* ordered TiS1.5Se0.5, ultrathin sheet, in the unit cell of Hf2S3Se: r²SCAN CBM depth below vacuum 5.57 eV
* PtSn4 (space group Ccce), +3% [001] uniaxial strain, lateral dimensions fixed: r²SCAN average nearest-neighbor distance 2.810 angstrom, min. Sn–1NN distance 2.810 angstrom, longest Sn bond length in the first coordination shell 2.850 angstrom
* ordered InGa0.5Al0.5O3 (space group Cm), under biaxial strain of +2% in the (001) plane: MACE-MPA-0 (machine-learned potential) strain energy 5.945 meV atom⁻¹, mean in-plane stress σ∥ (positive = tensile) 3.914 GPa
* ordered Cd0.25Zn0.75Te (space group P-43m): PET-MAD-S 1.6 (machine-learned potential) bulk modulus 44 GPa
* SrCaSnZrO6 (space group F-43m): HSE06 theoretical direct gap Eg,dir 5.529 eV
* Al2SeS, sheet: MACE-MPA-0 (machine-learned potential) average in-plane Young's modulus Y2D 71.00 N/m
* luberoite (Pt5Se4), under biaxial strain of -1.5% in the (001) plane: PET-OMat-S (machine-learned potential) volume per atom 18.9 Å³/atom; vs expt.: unstrained Pt5Se4 (P21/c): volume 18.35 Å³/atom (diffraction)
* Sb2SeTe2, sheet: HSEsol (remark: doubtful) CBM depth below vacuum 4.64 eV
* LuOs3B2 (space group P6/mmm): PET-MAD-S 1.6 (machine-learned potential) volume per atom 13.1 Å³/atom; vs expt.: volume 13.16 Å³/atom (diffraction)
* CaAuAs (space group P63/mmc): r²SCAN theoretical VBM–CBM gap 0.00 eV
* TiZrCN (space group P4/mmm): r²SCAN average DOS within approximately ±0.2 eV of the Fermi level 0.317 states/eV per atom, average electron speed at the Fermi level 6.410 10⁵ m/s
* ScInAl2O6 (space group P-3m1): PBEsol formation energy per atom -2.84 eV atom⁻¹
* RhCo3 (space group P-6m2), uniaxially strained by +1.2% along [0001]: PBEsol magnetic moment 0.00 μ_B/atom
* L10 PdZn (space group P4/mmm), +0.8% uniaxial strain along [001]: PET-MAD-S 1.6 (machine-learned potential) (remark: without LO-TO splitting) maximum zone-center phonon frequency (no LO-TO splitting) 199 cm⁻¹
* Bi (bismuth) (space group P63/mmc): PBEsol ρ 11.56 g/cm^3, average nearest-neighbor distance 3.470 angstrom, lattice parameter a 3.470 angstrom, unit cell dimension c 5.759 angstrom, shortest Bi–X distance (X any atom) 3.470 angstrom; vs expt.: Bi (phase not stated): density 9.8 g/cm³ (solid phase)
* NiAs-type MoN (space group P63/mmc), -4.5% uniaxial strain along [1-100], other dimensions held: PBE average nearest-neighbor distance 2.145 angstrom, min. Mo–1NN distance 2.145 angstrom, longest Mo bond length in the first coordination shell 2.154 angstrom
* α-silicon nitride (space group P31c), under biaxial strain of -0.5% in the (10-10) plane: PBEsol (remark: without LO-TO splitting) maximum zone-center phonon frequency (no LO-TO splitting) 1022 cm⁻¹; vs expt.: unstrained Si3N4 (P31c): highest zone-centre phonon 1034 cm⁻¹ (powder, Raman spectroscopy at room temperature)
* Li5AgO2S (space group P4/mmm), uniaxially strained by +1.5% along [100]: r²SCAN (remark: doubtful) average electron effective mass 0.80 m_0
* Ti2NbN3 (space group P-3m1), under biaxial strain of -0.5% in the (0001) plane: PBEsol average DOS within approximately ±0.2 eV of the Fermi level 0.453 states/eV per atom
* ordered Sn0.5Ge0.5O (space group P4/nmm): LDA volume per atom 14.9 Å³/atom
* NiAs-type manganese selenide, under biaxial strain of +3% in the (0001) plane: PBEsol highest spin moment of any atom 4.107 μ_B
* PbZrO3 (lead zirconate) (space group P4mm): LDA theoretical direct gap Eg,dir 2.556 eV
* CoGaAl2O6 (space group R3): PBE+U formation energy per atom -2.58 eV atom⁻¹
* Sc2Ru3Ni3C2 (space group P-4m2): revPBE volume per atom 12.8 Å³/atom